DFT results

ordered Mg₀.₅Zn₀.₅O (P4/nmm, #129)
functional: HSE06
calculated min. direct gap: 4.79 eV
expt.: Mg0.5Zn0.5O (alloy, P63mc): band gap 4.5 eV (film)

ZnCo₂Sb (P3̄m1, #164)
functional: r²SCAN
cell volume per atom: 17.4 Å³/atom

La2ScGaO6 (P21/c)
functional: r²SCAN
formation enthalpy: -3.40 eV per atom

Na3Ta8N12 (P-31m)
functional: r²SCAN
modulus of elasticity in shear: 115 GPa
elastic modulus: 288 GPa

Al4Si12C15 (I-43m)
functional: HSE06
calculated bandgap energy: 0.74 eV

V5S8 (P63/mmc), (0001) surface
functional: r²SCAN
surface energy σ: 0.78 J m⁻²

HgCaO₂ (R3̄m, #166)
functional: r²SCAN
density ρ: 6.56 g/cm³
decomposition energy (negative if stable): -110 meV per atom
atomization energy per atom: 3.98 eV per atom

Sc₂CuAsS₂ (R3m, #160), (011̄5)-oriented surface
functional: r2SCAN+rVV10
surface energy σ: 0.76 J m⁻²

La₂Sr₂₉O₃₂ (Cmmm, #65), element: He
functional: r²SCAN
mean helium binding energy at interstitial sites: -0.18 eV
ΔV/V0 on He insertion: 0.1 %

Zr₂Sr₃O₅S₂ (Cmc2₁, #36)
functional: r²SCAN
cell volume per atom: 17.1 Å³/atom

Li4Ca4Si2S5 (P-3m1)
functional: HSE06
calculated min. direct gap: 2.33 eV

Heusler Ru2HfSn (Fm-3m), (331) surface
functional: r²SCAN
WF: 4.16 eV